Calculated properties

At the r2SCAN meta-GGA level, Mn2O3 (R-3) (-3% biaxial strain in the (0001) plane, other dimensions held) shows a maximum site-projected spin moment of 4.654 μB. When unstrained Mn2O3 (Pbca) is measured, the ordered moment is 4.2 μB (for Mn, 2 K, neutron powder diffraction).
According to DFT (PBEsol), C4H12Cl2CoN20 (P4nc, tetragonal) (4 GPa) has a maximum site-projected spin moment of 0.814 μB.
According to r2SCAN meta-GGA, Sc2GeTe (P6_3/mmc, hexagonal) has a calculated band gap of 0.00 eV.
At the DFT (PBEsol) level, Zr5Mn4Ru (P4/mmm) shows a maximum site-projected spin moment of 0.936 μB.
According to DFT-LDA, LiTiRhSn (F-43m) (on the lattice of LiZrRhSn) (remark: doubtful) has a directional harmonic mean hole mass ⟨1/mh*⟩⁻¹ of 1.052 m₀.
At the SevenNet-0 (machine-learned potential) level, Cd5ZnSSe5 (P3m1, trigonal) (-1% (0001) biaxial strain) shows an atomic volume of 28.0 Å3/atom.
At the DFT (PBEsol) level, TaRu4Al3 (Cmmm, orthorhombic) shows an atomic volume of 13.8 Å3/atom.
At the HSE12 level, MnBAsO (Pmc21) (at 12 GPa) shows a net magnetic moment μ of 0.04 μB/atom.